Simulation summary

* tetragonal BaAuSn$_2$Ge [I4mm, #107]: LDA average DOS within approximately ±0.4 eV of the Fermi level 0.268 states/eV per atom, maximum phonon frequency at Γ (simulation cell) 205.2 cm-1
* monoclinic LaPdGa [C2/m, #12]: GGA-PBEsol formation energy per atom -0.80 eV/atom
* tetragonal MnFeZn$_4$ [P4/mmm, #123], uniaxial strain ε = +1.6% along [100]: PBEsol+DMFT largest long-lived d-shell local moment in the paramagnetic state 3.196 μB, largest instantaneous d-shell moment m$_{inst}$ 3.401 μB
* orthorhombic NbRuRhPt [Pmmm, #47]: PET-OMat-S (machine-learned potential) (remark: without LO-TO splitting) highest phonon wavenumber at q = 0 (without LO–TO splitting) 196 cm-1
* NaAgF2 [P21/m], -1% uniaxial strain along [100]: evGW@r2SCAN calculated energy gap 4.15 eV
* monoclinic RbHI$_2$ [C2/c, #15], in the unit cell of CsHI$_2$: HSE06 calculated min. direct gap 4.899 eV
* Rb4K2Au4BrCl [Imm2]: PBEsol+D3 (remark: doubtful: the gap is so narrow that the bands may be inverted) average electron effective mass 0.27 m₀
* orthorhombic BaMgLa$_2$O$_5$ [Immm, #71]: vdW-DF-cx hole effective mass (harmonic mean over directions) 1.998 m₀
* Fr3CsPt2H4 [Amm2]: r2SCAN+SOC cell volume per atom 27.3 Å^3/atom
* monoclinic Pb$_3$SnSe$_2$S$_2$ [C2/m, #12]: r²SCAN calculated energy gap 0.34 eV
* CaBePH [P3m1]: HSE06 formation energy per atom -0.85 eV/atom
* rhombohedral YGaSe$_2$ [R$\bar{3}$m, #166]: GGA-PBEsol formation energy per atom -1.25 eV/atom
* trigonal In$_6$NP$_2$As$_3$ [P3m1, #156], under biaxial strain of +1% in the (0001) plane: GGA-PBEsol cell volume per atom 25.3 Å^3/atom
* cubic Zr$_6$CuSn [Pm$\bar{3}$, #200]: SG4 average DOS within approximately ±0.2 eV of the Fermi level 0.650 states/eV per atom
* monoclinic WAs$_2$ [C2/m, #12]: v2-sregTM average DOS within approximately ±0.2 eV of the Fermi level 0.382 states/eV per atom
* rhombohedral ordered Mg$_{0.2}$Zn$_{0.8}$Se$_{0.6}$Te$_{0.4}$ [R3m, #160]: PET-MAD-S 1.6 (machine-learned potential) frequency of the lowest Γ-point optical mode (negative values denote imaginary frequencies) 30.53 cm-1, isotropic average of the lattice thermal conductivity tensor at 300 K 11.00 W/(m K), 300 K lattice thermal conductivity (LTC) transverse to the c axis 12.61 W/(m K), Tr(κ$_L$)/3 at 300 K with zero isotopic mass variance 11.50 W/(m K)
* triclinic Ga$_3$P$_3$Te$_4$Se$_2$ [P$\bar{1}$, #2]: GGA-PBEsol cell volume per atom 22.5 Å^3/atom
* cubic ordered K$_{0.5}$Na$_{0.5}$TaO$_3$ [Fm$\bar{3}$m, #225]: MACE-MPA-0+D3(BJ) (machine-learned potential) formation energy per atom -2.86 eV/atom
* MgZn3S3Se [Amm2]: r²SCAN maximum first-shell bond length around selenium 2.459 Å
* tetragonal ScCuSe$_2$ [P$\bar{4}$2$_1$m, #113]: MACE-MPA-0 (machine-learned potential) (remark: without LO-TO splitting) highest phonon wavenumber at q = 0 (without LO–TO splitting) 230 cm-1
* Au2Ga2S3Se [C2]: HSE06 calculated min. direct gap 1.796 eV
* Ta2O5 [C2/m], +2% biaxial strain in the (100) plane: r²SCAN a-axis lattice constant 8.413 Å, unit-cell parameter b 6.900 Å, unit-cell edge length c 5.715 Å, density 5.817 g/cc, average nearest-neighbor distance ⟨d$_{NN}$⟩ 1.875 Å, d$_{min}$(Ta–first shell) 1.845 Å; vs experimental value: unstrained Ta2O5 (L (β), orthorhombic, P21212): density 8.31 g/cm³ (11-fold superstructure cell, X-ray density)
* rhombohedral Pt$_2$Au$_3$ [R$\bar{3}$m, #166], under biaxial strain of +2% in the (0001) plane: OFR2 cell volume per atom 16.5 Å^3/atom
* Ta4NbW [C2/m], -0.8% biaxial strain in the (010) plane: GGA-PBEsol frequency of the lowest Γ-point optical mode (negative values denote imaginary frequencies) 111.0 cm-1
* tetragonal In$_6$AlN$_7$ [I$\bar{4}$m2, #119]: HSE06 calculated energy gap 0.86 eV
* monoclinic Mg$_2$ZrS$_3$O [Cm, #8]: GGA-PBEsol cell volume per atom 20.8 Å^3/atom
* rhombohedral CrZnSn$_2$O$_6$ [R3, #146]: LDA (remark: doubtful: it includes the strain energy of another functional's geometry) formation energy per atom -1.70 eV/atom
* Mn2CoSn [F-43m]: TM magnetic moment per atom 1.88 μB/atom; vs experimental value: saturation moment per atom 0.745 μB (polycrystal, 5 K, SQUID)
* cubic Zn$_3$GeN [Pm$\bar{3}$m, #221]: HSE06 cell volume per atom 14.4 Å^3/atom
* YAgTe2 [P2/m]: GGA-PBEsol ⟨d⟩ from the Te site to its 5 NNs 2.948 Å
* CGe2 [I41/amd]: optPBE-vdW cell volume per atom 15.9 Å^3/atom
* monoclinic ordered Mg$_{0.75}$Zn$_{0.25}$O [C2/m, #12], under biaxial strain of +0.8% in the (010) plane: GGA-PBEsol E$_{strain}$ 1.095 meV atom⁻¹, mean in-plane stress σ$_∥$ (positive = tensile) 2.829 GPa